Computed values

Calculations on AlHf2C MAX phase (P63/mmc) with r2SCAN yield an E_f of -0.78 eV/atom.
With PBEsol, we obtain for In7Pt3 (Im-3m) an E_f of -0.45 eV/atom.
With r2SCAN+rVV10, we obtain for β-potassium silanide an E_f of -0.20 eV/atom.
Calculations on Tl2SeBr6 (I4/m) with HSEsol yield an E_f of -0.50 eV/atom.
With PBEsol, we obtain for CuYSi (P63/mmc) an E_f of -0.73 eV/atom.
With r2SCAN, we obtain for Fe2KAs2 (I4/mmm) an E_f of -0.40 eV/atom.
With r2SCAN+rVV10, we obtain for Y2GeO2 (I4/mmm) an E_f of -2.71 eV/atom.
Calculations on SrZn (Cmcm) with r2SCAN yield an E_f of -0.20 eV/atom.
With r2SCAN+rVV10, we obtain for MgPd2 (Pnma) an E_f of -0.57 eV/atom.
With r2SCAN, we obtain for MnPd12Bi3 (Im-3m) an E_f of -0.28 eV/atom.
Calculations on K3Pt4Cd4 (I-43m) with r2SCAN yield an E_f of -0.30 eV/atom.
With HSE06, we obtain for Bi4Au3Sm3 (I-43d) an E_f of -0.85 eV/atom.
Calculations on CuTbAs2 (P4/nmm) with r2SCAN yield an E_f of -0.95 eV/atom.
With r2SCAN, we obtain for monoclinic lithium carbonate an E_f of -2.02 eV/atom. In the lab, it shows a formation enthalpy of -2.1 eV/atom (thermochemical compilation).
With r2SCAN, we obtain for Sn2ZnCdSb4 (I-4) an E_f of -0.10 eV/atom.
With optB88-vdW, we obtain for germanium diselenide (GeSe2) (P-3m1) an E_f of -0.11 eV/atom. Experimentally, GeSe2 (P21/c) has a formation enthalpy of -102 kJ/mol (by combustion calorimetry in fluorine).
Calculations on CaAs2P (P-1) with r2SCAN+rVV10 yield an E_f of -0.69 eV/atom.
With r2SCAN+rVV10, we obtain for BiSnAl (I4mm) an E_f of 0.23 eV/atom.
With r2SCAN, we obtain for Mg2BaS3 (Immm) an E_f of -1.90 eV/atom.
With r2SCAN, we obtain for YB4 (P4/mbm) an E_f of -0.66 eV/atom. Experiment gives it a formation enthalpy of -261.7 kJ/mol (UB4 type, 298 K, reaction calorimetry with Pt).
With r2SCAN, we obtain for ordered Hf0.875Zr0.125O2 (P-1) an E_f of -3.79 eV/atom.
With r2SCAN, we obtain for Cr3Mo (Cmcm) an E_f of 0.10 eV/atom.
With r2SCAN+rVV10, we obtain for BiDy3O4Cl4 (Amm2) an E_f of -3.03 eV/atom.
Calculations on Sc2SiTe (R-3m) with HSE06 yield an E_f of -1.07 eV/atom.